Simulation summary

melilite-type Ca2CoSi2O7; HSE06; computed direct band gap: 4.54 eV
red HgI2; HSE06; computed direct band gap: 2.05 eV; computed electronic band gap Eg with SOC included: 1.71 eV; computed lowest direct energy gap with spin–orbit effects: 1.71 eV; vs experiment: band gap = 2.15 eV (298 K), band gap = 2.1 eV (tetragonal (red), single crystal)
BiCoF6 [P-1, no. 2]; HSE06; computed direct band gap: 3.04 eV; computed electronic band gap Eg with SOC included: 2.91 eV
Ho3PON4 [I4/mcm]; HSE06 (remark: 4f levels left out); computed direct band gap: 2.98 eV
Al3RhS6 [R-3, no. 148]; HSE06; computed direct band gap: 2.19 eV; computed electronic band gap Eg with SOC included: 1.95 eV
Lu2Cu2O2SeS [P4mm, no. 99]; HSE06; computed direct band gap: 2.35 eV; computed electronic band gap Eg with SOC included: 2.29 eV
Tl2NiPu3O12 [C2/m, no. 12]; r2SCAN; computed direct band gap: 0.75 eV; computed electronic band gap Eg with SOC included: 0.58 eV
CeCmZr2O7 [Imma]; r2SCAN+U; computed direct band gap: 1.44 eV; computed electronic band gap Eg with SOC included: 1.39 eV
Ba3Gd4O9 [R32]; HSE06; computed direct band gap: 4.60 eV
KCd2Cl5 [Cmcm, no. 63]; HSE06; computed direct band gap: 4.30 eV; computed electronic band gap Eg with SOC included: 4.17 eV
SrTi4O8 [P-1, no. 2]; HSE06; computed direct band gap: 1.69 eV
K2Pb2US6 [C2/m]; HSE06; computed direct band gap: 2.03 eV; computed electronic band gap Eg with SOC included: 1.74 eV; computed lowest direct energy gap with spin–orbit effects: 1.77 eV
K2Pt(NO2)4Cl2 [P21/c]; r2SCAN; computed direct band gap: 2.28 eV; computed electronic band gap Eg with SOC included: 2.31 eV
Ba2SrRe2O9 [R-3m, no. 166]; HSE06; computed direct band gap: 0.74 eV
GeClF [P1, no. 1]; r2SCAN+rVV10; computed direct band gap: 4.50 eV
LiCdIn2Br5 [Cmc21]; r2SCAN+rVV10; computed direct band gap: 1.91 eV
Ba2GeTe5 [Pnma, no. 62]; HSE06; computed direct band gap: 0.38 eV; computed electronic band gap Eg with SOC included: 0.22 eV; computed lowest direct energy gap with spin–orbit effects: 0.35 eV
TlLaS2 [R-3m, no. 166]; HSE06; computed direct band gap: 3.20 eV; computed electronic band gap Eg with SOC included: 2.57 eV; computed lowest direct energy gap with spin–orbit effects: 3.04 eV
Li2Cr3WO8 [Cc, no. 9]; r2SCAN+U; computed direct band gap: 1.52 eV; computed electronic band gap Eg with SOC included: 1.42 eV
Ag2ZnSiS4 [Pc, no. 7]; GW (G0W0 from r2SCAN); computed direct band gap: 3.20 eV; Z_VBM: 0.77; QP renormalization factor Z_CBM: 0.81; computed electronic band gap Eg with SOC included: 3.09 eV; computed lowest direct energy gap with spin–orbit effects: 3.19 eV; vs experiment: optical gap = 3.28 eV (at an unstated temperature, by diffuse reflectance spectroscopy)
SiP2O7 [P21/c, no. 14]; r2SCAN; computed direct band gap: 6.30 eV
InSeCl [P21/c, no. 14]; HSE06; computed direct band gap: 2.90 eV; computed electronic band gap Eg with SOC included: 2.85 eV
NbOICl2 [C2]; HSE06; computed direct band gap: 2.14 eV; computed electronic band gap Eg with SOC included: 2.04 eV; computed lowest direct energy gap with spin–orbit effects: 2.05 eV
HgWCl4 [P-1]; r2SCAN+U+rVV10; computed direct band gap: 2.46 eV; computed electronic band gap Eg with SOC included: 2.38 eV